Formula & Symmetry & Case & Theory & Remark & Result & experiment \\
\hline
orthorhombic BaSrZr$_{2}$O$_{6}$ (barium strontium zirconium oxide) & Cmmm, No. 65 & - & PBE0 & - & calculated bandgap 5.45 eV & - \\
orthorhombic GeO$_{6}$Si$_{2}$ & C222, No. 21 & -2% (010) biaxial strain & mBJ & doubtful & direction-averaged hole mass m$_{h}$ (harmonic mean) 3.760 m₀ & - \\
CoNiTi2O6 & R3 & +1% uniaxial strain along [0001] & MACE-MPA-0 (machine-learned potential) & - & strain energy E$_{s}$ 0.685 meV/atom; σ (uniaxial, tension positive) 2.116 GPa & - \\
trigonal Zr$_{2}$WMoS$_{8}$ (zirconium tungsten molybdenum sulfide) & P3m1, No. 156 & at 2 GPa & PBE+D3(BJ) & - & a-axis lattice constant 3.310 Å; c lattice constant 23.52 Å; mass density 5.347 g/cm³; mean nearest-neighbour distance 2.474 Å; distance from zirconium to the closest atom in its first coordination shell 2.509 Å; longest center-to-vertex distance in the Zr coordination polyhedron 2.518 Å & - \\
zinc-blende ZnO & - & - & PBEsol+D3(BJ) & - & energy relative to the P42/mnm phase -32.79 meV/atom & - \\
cubic cobalt ferrite & Fd$\bar{3}$m, No. 227 & at 5 GPa & rigid-ion Morse (force field) & - & V/N 10.0 A^3/atom & - \\
2H-tantalum disulphide & - & - & DFT (LDA) & - & V/N 17.9 A^3/atom & volume = 19.18 Å³/atom (diffraction) \\
monoclinic IrPtSi$_{2}$ (iridium platinum silicide) & P2$_{1}$/m, No. 11 & +1.5% (010) biaxial strain & DFT (PBEsol) & - & density of states within about 0.2 eV of the Fermi energy 0.160 states/eV per atom; strain energy E$_{s}$ 7.600 meV/atom; avg. in-plane stress (+ = tension) 5.400 GPa & - \\